First-principles data

formula & space group & system & functional & remark & result & experiment \\
\hline
karelianite (V$_{2}$O$_{3}$) & - & - & r2SCAN & - & formation enthalpy -2.7 eV/atom & formation enthalpy -1230 kJ/mol (298 K) \\
ordered Hf$_{0.5}$Ti$_{0.5}$N & P$\bar{3}$m1 & - & PET-MAD-S 1.6 (machine-learned potential) & - & single-crystal elastic constant C44 184.1 GPa; Poisson's ratio (Hill) 0.254; speed of sound (longitudinal, polycrystalline) 6.580 km/s; polycrystalline transverse sound velocity 3.778 km/s; θ$_{D}$^el 568.8 K & - \\
Hf$_{3}$SiO$_{8}$ & P$\bar{4}$3m & point defect Bi$_\text{Si}$, 1 in every 4 substituted & r2SCAN & - & net spin magnetisation per cell 1 Bohr magnetons; highest spin magnetic moment among all atomic sites 0.170 Bohr magnetons & - \\
TiB & Pnma & point defect Pb$_\text{Ti}$, 6.25% Pb doping & r2SCAN+SOC & - & D(E) averaged from about 0.4 eV below to about 0.4 eV above E$_{F}$ 0.444 states/eV per atom & - \\
HfNiGe & Pnma & - & r2SCAN & - & D(E) averaged from about 0.4 eV below to about 0.4 eV above E$_{F}$ 0.351 states/eV per atom & - \\
YCuO$_{3}$ & Pnma & point defect Ca$_\text{Y}$, 1 in every 8 substituted & r2SCAN+D3(BJ)-ATM & doubtful: it includes the strain energy of another functional's geometry & substitution energy 3.9 eV & - \\
Hf$_{2}$CSe (11$\bar{2}$0) & R3m & t$_{film}$ = 8.4 Å & r2SCAN & - & surface energy 2.1 J/m2 & - \\
MnIrCoAl & F$\bar{4}$3m & - & PBEsol & - & D(E) averaged from about 0.4 eV below to about 0.4 eV above E$_{F}$ 0.598 states/eV per atom; spin polarization near E$_{F}$ 79.85 %; highest spin magnetic moment among all atomic sites 2.895 Bohr magnetons & - \\
Rb$_{2}$VF$_{2}$Cl$_{4}$ & C2/m & point defect S$_\text{Cl}$ (site 1 of 2), 1 in every 16 substituted & r2SCAN & - & lattice parameter a 9.188 Å; unit-cell edge length b 10.01 Å; cell parameter along the c axis 6.734 Å; average distance from the dopant atom to the nearest neighboring atom 2.056 Å; ΔV/V (per-atom volumes) 0.107 % & - \\
half-Heusler NaCdAs & - & - & PET-MAD-S 1.6 (machine-learned potential) & - & atomic volume 23 Å3/atom & NaCdAs (Pnma): volume 22.71 Å³/atom (diffraction) \\
CrPdAg2 & P4/mmm & - & LDA (VWN) & - & calculated electronic band gap 0.0 eV & - \\
hexagonal perovskite Ba$_{5}$Nb$_{4}$O$_{15}$ & - & point defect Sn$_\text{Nb}$ (6-fold site), 1 in every 4 substituted & optB88-vdW & - & substitution energy 6.6 eV & - \\
ScAlN2 & R3m & S substituting for N (next to 4 Sc), 1 in 16 & LDA & doubtful: it includes the strain energy of another functional's geometry & substitution energy 2.4 eV & - \\
Sc$_{2}$Se & P$\bar{3}$m1 & - & MN15-L & - & D(E) averaged from about 0.4 eV below to about 0.4 eV above E$_{F}$ 1.031 states/eV per atom & - \\
Ag2SbF8 & C2/m & - & PBEsol+D3(BJ) & - & D(E) averaged from about 0.4 eV below to about 0.4 eV above E$_{F}$ 0.241 states/eV per atom & - \\
NiHfP$_{2}$ & P4/nmm & point defect Au$_\text{Ni}$, 1 in every 8 substituted & MS1 & - & D(E) averaged from about 0.4 eV below to about 0.4 eV above E$_{F}$ 0.412 states/eV per atom & - \\
ordered CaGa$_{2}$Sn$_{0.25}$Ge$_{0.75}$ & I4/mmm & - & PET-MAD-S 1.6 (machine-learned potential) & - & bulk modulus B 45 GPa & - \\
La$_{4}$YCu$_{5}$ (110) & P4/mmm & t$_{film}$ = 10.0 Å & BLYP & - & D(E) averaged from about 0.2 eV below to about 0.2 eV above E$_{F}$ 1.077 states/eV per atom & - \\
GeSb$_{2}$Te$_{4}$ & R$\bar{3}$m & point defect P$_\text{Te}$ (next to 3 Ge and 3 Te), 1 in every 16 substituted & PBEsol & - & D(E) averaged from about 0.4 eV below to about 0.4 eV above E$_{F}$ 0.466 states/eV per atom & - \\
Hf$_{3}$In$_{5}$ & Cmmm & - & r2SCAN+SOC & - & D(E) averaged from about 0.4 eV below to about 0.4 eV above E$_{F}$ 0.487 states/eV per atom & - \\
Li$_{2}$SrAg$_{2}$P$_{2}$ (10$\bar{1}$1) & R$\bar{3}$m & t$_{film}$ = 11.0 Å & MS-B86bl & doubtful: it includes the strain energy of another functional's geometry & surface energy 1.0 J/m2 & - \\
KScO$_{2}$ & P6$_{3}$/mmc & point defect N$_\text{O}$, 1 in every 16 substituted & HISS & doubtful & calculated largest energy gap near the Fermi level 3.083 eV & - \\
FeAg2ZnO4 & P2/m & neutral Ag vacancy (site 1 of 2), 32-atom cell & r2SCAN & - & average outward relaxation of the first-neighbor shell around the defect 0.083 Å; maximum host-atom displacement Δr$_{max}$ 0.085 Å & - \\
VMo$_{5}$Ge$_{2}$ & P$\bar{4}$m2 & neutral vanadium-on-Mo antisite (next to 4 Ge, 8 Mo and 2 V), 32 atoms per supercell, pure elements as reference & r2SCAN & - & defect formation enthalpy ΔH$_{f}$ -0.6 eV & - \\
Na$_{3}$Tl$_{2}$Br$_{5}$ (100) & C2/m & t$_{film}$ = 18.9 Å & HSE03+SOC & - & E$_{vac}$ − E$_{CBM}$ 3.0 eV & - \\
HfTi$_{5}$Ga$_{6}$ (001) & Immm & t$_{film}$ = 6.0 Å & SevenNet-0 (machine-learned potential) & - & surface energy 1.6 J/m2 & - \\
ScRu$_{2}$P$_{2}$ (100) & I4/mmm & t$_{film}$ = 4.0 Å & optB86b-vdW & - & calculated electronic band gap 0.0 eV & - \\
CaB$_{2}$NbO$_{6}$ & R$\bar{3}$ & point defect B$_\text{i}$ (q = 0), 40 atoms per supercell, pure elements as reference & PET-OMAD-S (machine-learned potential) & - & defect formation enthalpy ΔH$_{f}$ 1.7 eV & - \\
Ca$_{2}$MgIn$_{6}$ (11$\bar{2}$0) & P$\bar{3}$m1 & t$_{film}$ = 9.6 Å & PBEsol & - & surface energy 0.7 J/m2 & - \\
Ta$_{2}$Ru$_{3}$ & I4/mmm & - & revTPSS & - & D(E) averaged from about 0.4 eV below to about 0.4 eV above E$_{F}$ 0.674 states/eV per atom & - \\
ordered TiIn$_{0.8}$Al$_{0.2}$ (101) & P4/mmm & t$_{film}$ = 8.7 Å & PBEsol & - & D(E) averaged from about 0.2 eV below to about 0.2 eV above E$_{F}$ 1.065 states/eV per atom & - \\
BaCa2Au2 & Cmc21 & La substituting for Ba, 1 in 6 & HSE06 & doubtful: this method may have relaxed the cell to another structure than the given one & substitution energy 0.0 eV & - \\